DFT results

Mg3MnFe2Pt6 in Cmmm | MACE-MPA-0 (machine-learned potential) (remark: not the ground state) | K0: 151 GPa
Ba4PoTe3 in Pm-3m, (001)-plane biaxial strain: +2.4% | PET-MAD-S 1.6 (machine-learned potential) | mean atomic volume: 46.0 Å³ per atom
Ti2NbC2Si in P-6m2 | PET-MAD-S 1.6 (machine-learned potential) | shear modulus (VRH average): 114.6 GPa | VRH Young's modulus: 286.0 GPa | elastic stiffness constant C11: 318.8 GPa | elastic stiffness constant C12: 108.3 GPa | elastic stiffness constant C13: 143.8 GPa | elastic stiffness constant C33: 274.4 GPa
NaInTe2 in C2 | PET-MAD-S 1.6 (machine-learned potential) | mean atomic volume: 33.2 Å³ per atom; vs observed: NaInTe2 (I4/mcm): volume 31.53 Å³/atom (diffraction)
scandium oxysulfide in P-3m1, (0001)-plane biaxial strain: +3% | PBEsol | strain-induced change in total energy: 18.17 meV atom⁻¹ | average in-plane normal stress (+ tensile, − compressive): 7.126 GPa
LuInSe2 in R3m | HSE06 | calculated Eg: 1.03 eV
Fe4TiSi3 in P4/mmm | HISS | K0: 300 GPa
Mo2Nb2CN3 in Pmm2, same cell size and shape as Ta2Nb2CN3 | PBEsol | intrinsic resistivity at 300 K: 18.8 μΩ·cm